We ran r²SCAN-L on GePdTi [P-62m] and found that its calculated band gap is 0.00 eV. When AlAu [P2_13] is calculated with EAM (force field), the volume is 17.5 Å³ per atom. We ran CHGNet 0.3.0 (machine-learned potential) on ordered Sn0.25Si0.75 [Imm2] ([001] axis strained uniaxially by +1.6%) and found that its volume is 23.9 Å³ per atom. When BeCdSe4Zn2 [P-42m] is calculated with MN15-L, the hole mass (harmonic mean over directions) is 0.362 m_e. We ran DFT-LDA on Au2MnGeSe4 [I-42m] (remark: doubtful: it includes the strain energy of another functional's geometry) and found that its formation energy is 0.03 eV per atom. We ran WC on B2HfIr2 [I4/mmm] (same cell size and shape as HfCo2B2) and found that its density of states within about 0.2 eV of the Fermi level is 0.377 states/eV per atom. When Ge3HfMn3Sc2 [Amm2] is calculated with HSE12s, the calculated band gap is 0.00 eV. When Cs4H4S3Te [Cm] (same cell size and shape as Rb4H4TeS3) is calculated with r²SCAN+D3(BJ), the calculated band gap is 1.66 eV. When Cu2LaNi3 [P6/mmm] (-2.4% (0001) biaxial strain) is calculated with hybrid DFT (HSE06), the lowest optical phonon at the zone centre (negative if imaginary) is 32.47 cm⁻¹. When LiSe2Zr [P-3m1] (uniaxial ε_[0001] = +1.5%, ε⊥ = 0) is calculated with DFT (r2SCAN) (remark: without LO-TO splitting), the highest zone-center phonon is 306 cm⁻¹. When CaSeTe4Zn4 [Imm2] is calculated with DFT (PBEsol) (remark: without LO-TO splitting), the highest zone-center phonon is 250 cm⁻¹. When pyrite-type P2Pt [Pa-3] is calculated with hybrid DFT (HSE06), the density is 9.243 g/cm³, the mean distance to the nearest neighbour is 2.248 Å, the lattice constant a is 5.695 Å and the mean distance from P to its nearest neighbour is 2.177 Å. Measurements on it find a density of 9.01 g/cm³ (298 K) and a = 5.696 Å.